Simulation summary

With hybrid DFT (HSE06), we obtain for CaOSZn (space group P63mc) a computed smallest direct gap of 4.04 eV. In experiments on it, the optical gap is 4.5 eV (the peak of the host exciton's band, not its onset, at 10 K, by luminescence excitation spectroscopy, on a powder). With hybrid DFT (HSE06), we obtain for HfIn2S3 (space group P21/m) a computed smallest direct gap of 0.98 eV, a computed E_g^SOC of 0.55 eV, a calculated density of 5.34 g/cm³ and a signed distance to the hull of all other phases (positive above) of 43 meV/atom. With hybrid DFT (HSE06), we obtain for cubic AlAs a computed smallest direct gap of 2.85 eV, a computed E_g^SOC of 1.99 eV, a calculated density of 3.69 g/cm³ and a signed distance to the hull of all other phases (positive above) of -615 meV/atom. In experiments on AlAs (F-43m), the smallest direct gap is 2.9 eV (300 K), the band gap is 2.17 eV (indirect, approximate) and the density is 3.76 g/cm³ (zincblende). Calculations on Bi2NiO6 (space group P42/mnm) with hybrid DFT (HSE06) yield a computed smallest direct gap of 0.49 eV. With r2SCANh, we obtain for pyrochlore Lu2O7Ti2 (space group Fd-3m) a computed smallest direct gap of 4.10 eV, a calculated density of 7.45 g/cm³ and a signed distance to the hull of all other phases (positive above) of 14 meV/atom. When it is measured, the density is 7290 kg/m³. Calculations on K2AgP (space group Cmcm) with hybrid DFT (HSE06) yield a computed smallest direct gap of 1.95 eV. With r2SCANh, we obtain for CuNaSe2 (space group P21/c) a computed smallest direct gap of 1.28 eV, a calculated density of 4.71 g/cm³ and a signed distance to the hull of all other phases (positive above) of 27 meV/atom. With hybrid DFT (HSE06), we obtain for Na8SnO6 (space group P63cm) a computed smallest direct gap of 2.67 eV. With r2SCAN+rVV10, we obtain for B2S3 (space group P21/c) a computed smallest direct gap of 2.61 eV. Calculations on NaTlO (space group P63mc) with hybrid DFT (HSE06) yield a computed smallest direct gap of 2.59 eV. Calculations on Ag4Hg3Se9Sn2 (space group P1) with hybrid DFT (HSE06) yield a computed smallest direct gap of 1.00 eV. With hybrid DFT (HSE06), we obtain for La5O13Si3 (space group P63/m) a computed smallest direct gap of 0.84 eV. Calculations on kyawthuite (BiO4Sb) with hybrid DFT (HSE06) yield a computed smallest direct gap of 4.39 eV, a computed E_g^SOC of 4.06 eV, a calculated density of 8.25 g/cm³ and a signed distance to the hull of all other phases (positive above) of -67 meV/atom. Calculations on GSGG (Ga3Gd3O12Sc2) with hybrid DFT (HSE06) yield a computed smallest direct gap of 5.36 eV and a computed E_g^SOC of 5.32 eV. Experimentally, Ga3Gd3O12Sc2 (Ia-3d) has a band gap of 6.4 eV (garnet, 298 K). Calculations on Ba2O5Te (space group C2/c) with hybrid DFT (HSE06) yield a computed smallest direct gap of 4.42 eV. Calculations on pyrochlore Dy2O7V2 with hybrid DFT (HSE06) (remark: 4f levels left out) yield a computed smallest direct gap of 2.26 eV.